Calculated properties

r2SCAN predicts that Ga12ZrSc3 [P4/mmm] (remark: metallic, and in good metals electrons carry most of the heat) has a bulk over shear modulus of 2.39, a longitudinal sound speed of 4.58 km/s, a transverse sound speed of 2.38 km/s, a mean sound speed of 2.66 km/s, a Debye temperature of 308 K and a minimum lattice thermal conductivity of 0.79 W/(m K).
r2SCAN gives GaFeRh2 [P4/mmm] (remark: metallic, and in good metals electrons carry most of the heat) a bulk over shear modulus of 2.88, a longitudinal sound speed of 5.56 km/s, a transverse sound speed of 2.71 km/s, a mean sound speed of 3.04 km/s, a Debye temperature of 381 K and a minimum lattice thermal conductivity of 1.1 W/(m K).
r²SCAN+rVV10 gives BiCa2As2 [P4/mbm] (remark: metallic, and in good metals electrons carry most of the heat) a bulk over shear modulus of 2.07, a longitudinal sound speed of 3.97 km/s, a transverse sound speed of 2.15 km/s, a mean sound speed of 2.40 km/s, a Debye temperature of 243 K and a minimum lattice thermal conductivity of 0.53 W/(m K).
r2SCAN gives CuBO4H4Cl [P4/n] a bulk over shear modulus of 1.97, a longitudinal sound speed of 5.27 km/s, a transverse sound speed of 2.90 km/s, a mean sound speed of 3.23 km/s, a Debye temperature of 451 K and a minimum lattice thermal conductivity of 1.4 W/(m K).
r²SCAN+rVV10 gives Zr2BiSe6 [C2/m] (remark: metallic, and in good metals electrons carry most of the heat) a bulk over shear modulus of 2.74, a longitudinal sound speed of 2.98 km/s, a transverse sound speed of 1.47 km/s, a mean sound speed of 1.65 km/s, a Debye temperature of 164 K and a minimum lattice thermal conductivity of 0.37 W/(m K).
r²SCAN+U gives CoSeO4·H2O [C2/c] a bulk over shear modulus of 2.29, a longitudinal sound speed of 4.75 km/s, a transverse sound speed of 2.50 km/s, a mean sound speed of 2.79 km/s, a Debye temperature of 377 K and a minimum lattice thermal conductivity of 1.1 W/(m K).
r2SCAN gives fluorite calcium difluoride a bulk over shear modulus of 2.03, a longitudinal sound speed of 6.79 km/s, a transverse sound speed of 3.70 km/s, a mean sound speed of 4.13 km/s, a Debye temperature of 518 K and a minimum lattice thermal conductivity of 1.4 W/(m K). In experiments on it, the longitudinal speed of sound is 6.667 km/s (fluorite, 298 K, Hill average of single-crystal constants, pulse ultrasonic), the transverse speed of sound is 3.62 km/s (fluorite, isotropic polycrystalline average) and the Debye temperature is 474 K (fluorite, calorimetric).
r2SCAN gives Y3Pd4Al7 [C2/m] (remark: metallic, and in good metals electrons carry most of the heat) a bulk over shear modulus of 2.40, a longitudinal sound speed of 5.44 km/s, a transverse sound speed of 2.82 km/s, a mean sound speed of 3.15 km/s, a Debye temperature of 356 K and a minimum lattice thermal conductivity of 0.89 W/(m K).
r2SCAN predicts that Co3Ni2Pt3 [Immm] (remark: metallic, and in good metals electrons carry most of the heat) has a bulk over shear modulus of 2.27, a longitudinal sound speed of 4.88 km/s, a transverse sound speed of 2.57 km/s, a mean sound speed of 2.87 km/s, a Debye temperature of 366 K and a minimum lattice thermal conductivity of 1.0 W/(m K).
r2SCAN predicts that BaPt4Ga6 [P-6m2] (remark: metallic, and in good metals electrons carry most of the heat) has a bulk over shear modulus of 2.90, a longitudinal sound speed of 4.03 km/s, a transverse sound speed of 1.96 km/s, a mean sound speed of 2.20 km/s, a Debye temperature of 251 K and a minimum lattice thermal conductivity of 0.65 W/(m K).
r2SCAN gives Ga2PtZr [Cmcm] (remark: metallic, and in good metals electrons carry most of the heat) a bulk over shear modulus of 2.33, a longitudinal sound speed of 4.82 km/s, a transverse sound speed of 2.52 km/s, a mean sound speed of 2.82 km/s, a Debye temperature of 328 K and a minimum lattice thermal conductivity of 0.84 W/(m K).
r2SCAN gives cubic cadmium monosulfide [F-43m] a bulk over shear modulus of 3.54, a longitudinal sound speed of 4.20 km/s, a transverse sound speed of 1.90 km/s, a mean sound speed of 2.14 km/s, a Debye temperature of 217 K and a minimum lattice thermal conductivity of 0.52 W/(m K). In experiments on CdS (P63mc), the longitudinal speed of sound is 4.25 km/s (single crystal, low temperature, resonant Brillouin scattering), the transverse speed of sound is 1.8 km/s (300 K) and the Debye temperature is 215 K (from elastic constants, low-temperature limit, T = 0).
r2SCAN predicts that SnGaCu6 [P-6m2] (remark: metallic, and in good metals electrons carry most of the heat) has a bulk over shear modulus of 2.75, a longitudinal sound speed of 4.73 km/s, a transverse sound speed of 2.34 km/s, a mean sound speed of 2.63 km/s, a Debye temperature of 332 K and a minimum lattice thermal conductivity of 0.94 W/(m K).
r²SCAN+rVV10 predicts that In4Cu3AgTe8 [P1] has a bulk over shear modulus of 2.60, a longitudinal sound speed of 3.55 km/s, a transverse sound speed of 1.79 km/s, a mean sound speed of 2.01 km/s, a Debye temperature of 191 K and a minimum lattice thermal conductivity of 0.40 W/(m K).
r2SCAN gives GaNi3Y2 [P63/mmc] (remark: metallic, and in good metals electrons carry most of the heat) a bulk over shear modulus of 2.09, a longitudinal sound speed of 5.09 km/s, a transverse sound speed of 2.75 km/s, a mean sound speed of 3.07 km/s, a Debye temperature of 363 K and a minimum lattice thermal conductivity of 0.93 W/(m K).
r2SCAN predicts that Nb5SiAs2 [I4/mcm] (remark: metallic, and in good metals electrons carry most of the heat) has a bulk over shear modulus of 1.92, a longitudinal sound speed of 6.40 km/s, a transverse sound speed of 3.55 km/s, a mean sound speed of 3.95 km/s, a Debye temperature of 465 K and a minimum lattice thermal conductivity of 1.2 W/(m K).
r2SCAN predicts that Ag3Bi3GeS8 [R-3m] has a bulk over shear modulus of 2.95, a longitudinal sound speed of 3.80 km/s, a transverse sound speed of 1.83 km/s, a mean sound speed of 2.06 km/s, a Debye temperature of 216 K and a minimum lattice thermal conductivity of 0.51 W/(m K).
r2SCAN predicts that Ga4Pt4Ca3 [I-43m] (remark: metallic, and in good metals electrons carry most of the heat) has a bulk over shear modulus of 3.22, a longitudinal sound speed of 4.13 km/s, a transverse sound speed of 1.93 km/s, a mean sound speed of 2.18 km/s, a Debye temperature of 236 K and a minimum lattice thermal conductivity of 0.59 W/(m K).
r2SCAN gives Ni2Sc5Te [I4/mcm] (remark: metallic, and in good metals electrons carry most of the heat) a bulk over shear modulus of 2.45, a longitudinal sound speed of 5.02 km/s, a transverse sound speed of 2.58 km/s, a mean sound speed of 2.89 km/s, a Debye temperature of 318 K and a minimum lattice thermal conductivity of 0.77 W/(m K).
r²SCAN+rVV10 gives GaS (gallium monosulfide) [R-3m] a bulk over shear modulus of 1.59, a longitudinal sound speed of 4.13 km/s, a transverse sound speed of 2.41 km/s, a mean sound speed of 2.68 km/s, a Debye temperature of 286 K and a minimum lattice thermal conductivity of 0.64 W/(m K). When GaS (hexagonal, P63/mmc) is measured, the Debye temperature is 215 K.
r2SCAN predicts that AlPd2Hf2 [P4/mbm] (remark: metallic, and in good metals electrons carry most of the heat) has a bulk over shear modulus of 2.83, a longitudinal sound speed of 4.55 km/s, a transverse sound speed of 2.23 km/s, a mean sound speed of 2.51 km/s, a Debye temperature of 284 K and a minimum lattice thermal conductivity of 0.73 W/(m K).
r2SCAN predicts that Sc3SbP [Pmmn] (remark: metallic, and in good metals electrons carry most of the heat) has a bulk over shear modulus of 2.06, a longitudinal sound speed of 5.62 km/s, a transverse sound speed of 3.05 km/s, a mean sound speed of 3.41 km/s, a Debye temperature of 363 K and a minimum lattice thermal conductivity of 0.84 W/(m K).
r2SCAN predicts that NbSmSr2O6 [P21/c] has a bulk over shear modulus of 2.00, a longitudinal sound speed of 6.36 km/s, a transverse sound speed of 3.48 km/s, a mean sound speed of 3.88 km/s, a Debye temperature of 474 K and a minimum lattice thermal conductivity of 1.2 W/(m K).
r2SCAN gives GaInCr4C2 [P-6m2] (remark: metallic, and in good metals electrons carry most of the heat) a bulk over shear modulus of 1.39, a longitudinal sound speed of 5.89 km/s, a transverse sound speed of 3.57 km/s, a mean sound speed of 3.95 km/s, a Debye temperature of 504 K and a minimum lattice thermal conductivity of 1.3 W/(m K).
r2SCAN predicts that CaNi2Cu [R-3m] (remark: metallic, and in good metals electrons carry most of the heat) has a bulk over shear modulus of 2.31, a longitudinal sound speed of 5.24 km/s, a transverse sound speed of 2.74 km/s, a mean sound speed of 3.07 km/s, a Debye temperature of 374 K and a minimum lattice thermal conductivity of 1.0 W/(m K).
r2SCAN gives Ti4CuC2 [Cmcm] (remark: metallic, and in good metals electrons carry most of the heat) a bulk over shear modulus of 1.71, a longitudinal sound speed of 7.90 km/s, a transverse sound speed of 4.52 km/s, a mean sound speed of 5.03 km/s, a Debye temperature of 643 K and a minimum lattice thermal conductivity of 1.7 W/(m K).
r²SCAN+U+rVV10 gives Na3MoCl6 [P-31c] a bulk over shear modulus of 2.59, a longitudinal sound speed of 3.74 km/s, a transverse sound speed of 1.89 km/s, a mean sound speed of 2.12 km/s, a Debye temperature of 218 K and a minimum lattice thermal conductivity of 0.50 W/(m K).
r2SCAN predicts that pyrite-type tin(IV) oxide has a bulk over shear modulus of 1.96, a longitudinal sound speed of 7.15 km/s, a transverse sound speed of 3.94 km/s, a mean sound speed of 4.40 km/s, a Debye temperature of 587 K and a minimum lattice thermal conductivity of 1.7 W/(m K). Experimentally, SnO2 (P42/mnm) has a longitudinal speed of sound of 6.91 km/s (polycrystal, ultrasonic) and a mean speed of sound of 4.252 km/s (single crystal, Voigt-Reuss-Hill average of ultrasonic elastic constants). Experimentally, SnO2 (rutile, P42/mnm) has a transverse speed of sound of 3.84 km/s and a Debye temperature of 563 K.
r2SCAN gives BaAu2In5 [C2/m] (remark: metallic, and in good metals electrons carry most of the heat) a bulk over shear modulus of 2.67, a longitudinal sound speed of 3.04 km/s, a transverse sound speed of 1.52 km/s, a mean sound speed of 1.70 km/s, a Debye temperature of 172 K and a minimum lattice thermal conductivity of 0.39 W/(m K).
r2SCAN predicts that AgPd2Mg [P4/mmm] (remark: metallic, and in good metals electrons carry most of the heat) has a bulk over shear modulus of 2.93, a longitudinal sound speed of 4.48 km/s, a transverse sound speed of 2.17 km/s, a mean sound speed of 2.44 km/s, a Debye temperature of 289 K and a minimum lattice thermal conductivity of 0.78 W/(m K).
r²SCAN+rVV10 predicts that Au3Sb2F18 [P21/c] has a bulk over shear modulus of 2.71, a longitudinal sound speed of 2.68 km/s, a transverse sound speed of 1.33 km/s, a mean sound speed of 1.50 km/s, a Debye temperature of 185 K and a minimum lattice thermal conductivity of 0.51 W/(m K).
r2SCAN predicts that AlCrV [I4mm] has a bulk over shear modulus of 1.16, a longitudinal sound speed of 7.09 km/s, a transverse sound speed of 4.49 km/s, a mean sound speed of 4.93 km/s, a Debye temperature of 610 K and a minimum lattice thermal conductivity of 1.5 W/(m K).